Computed values

orthorhombic NdLaCo10 (space group Pmmm), -1% biaxial strain parallel to (100); GGA-PBE; V/N: 14.1 A^3/atom
monoclinic PbSi5N8 (space group Pm); GGA-PBE; V/N: 11.6 A^3/atom
orthorhombic Ti2MoN3 (space group Immm), pressurized to 12 GPa; r²SCAN; V/N: 9.4 A^3/atom
wurtzite SiC, -1% biaxial strain parallel to (0001); Tersoff (force field); V/N: 10.2 A^3/atom [experiment: unstrained SiC (P63mc): volume = 10.34 Å³/atom (diffraction)]
SnGe (space group F222), -3.6% biaxial strain in the (100) plane; PET-MAD-S 1.6 (machine-learned potential); V/N: 22.5 A^3/atom
Pb2SnTiO6 (space group P4mm); PET-MAD-S 1.6 (machine-learned potential); V/N: 13.2 A^3/atom
MgZnO2 (space group Pmn21), +3% uniaxial strain along [010]; PET-OMat-S (machine-learned potential); V/N: 13.0 A^3/atom
AlN (space group Fm-3m); PBEsol+D3; V/N: 8.2 A^3/atom [experiment: AlN (P63mc): volume = 10.43 Å³/atom (diffraction)]
tetragonal ZnGeSi2N4 (space group I-4), pressurized to 6 GPa; GGA-PBEsol; V/N: 10.8 A^3/atom
NaCl-type LaN; PBEsol+SOC; V/N: 18.1 A^3/atom [experiment: volume = 18.62 Å³/atom (diffraction)]
Al3NPSb (space group P3m1), +3% uniaxial strain along [11-20]; TPSS; V/N: 19.5 A^3/atom
monoclinic GeSi2N4 (space group P2_1/m), +2% biaxial strain parallel to (001); LDA; V/N: 11.1 A^3/atom
trigonal In2AlGaN4 (space group P3m1), uniaxial strain ∥ [11-20]: -1.6%; GGA-PBEsol; V/N: 13.0 A^3/atom
rhombohedral Ti3Hf2C2N3 (space group R3m), +2.4% biaxial strain parallel to (0001); GGA-PBE; V/N: 11.2 A^3/atom
AgMgAuSn (space group F-43m), at 1.5 GPa; GGA-PBE; V/N: 19.8 A^3/atom
trigonal Y2InGaSe6 (space group P-3m1); PET-MAD-S 1.6 (machine-learned potential); V/N: 28.9 A^3/atom
orthorhombic CsAuO (space group Cmcm); RPBE+D3; V/N: 34.5 A^3/atom [experiment: CsAuO (I4/mmm): volume = 26.54 Å³/atom (diffraction)]
cubic CuO (space group F-43m), pressurized to 1 GPa; MACE-MPA-0 (machine-learned potential); V/N: 11.5 A^3/atom [experiment: CuO (C2/c) at ambient pressure: volume = 10.11 Å³/atom (diffraction)]
Ag (space group Im-3m); GGA-PBE; V/N: 18.0 A^3/atom [experiment: Ag (Fm-3m): volume = 17.06 Å³/atom (diffraction)]
tetragonal Mo2CuNiAl8 (space group P4/mmm), -1.2% biaxial strain parallel to (100); r²SCAN; V/N: 17.1 A^3/atom
cubic CoPtAl2 (space group Fm-3m); EAM (force field); V/N: 13.7 A^3/atom
hexagonal Cu3Ge (space group P-6m2); PET-OMat-S (machine-learned potential); V/N: 13.4 A^3/atom
B27 FeB, -0.75% biaxial strain parallel to (001); GGA-PBE; V/N: 8.0 A^3/atom [experiment: unstrained FeB (Pnma): volume = 8.23 Å³/atom (300 K, diffraction)]
rhombohedral MgZnSe2 (space group R-3m); GGA-PBE; V/N: 20.2 A^3/atom